Calculated properties

Q: What does DFT (PBEsol) give for K2PtC2 [P-3m1]?
A: The calculated E_g^dir is 0.900 eV.

In the lab, unstrained NaSbO3 (R-3) shows a volume of 12.92 Å³/atom (diffraction).
Q: What does DFT (r2SCAN) give for brizziite (NaSbO3) (ε_biax = -0.5% in the (0001) plane)?
A: The average volume per atom is 12.8 A^3/atom.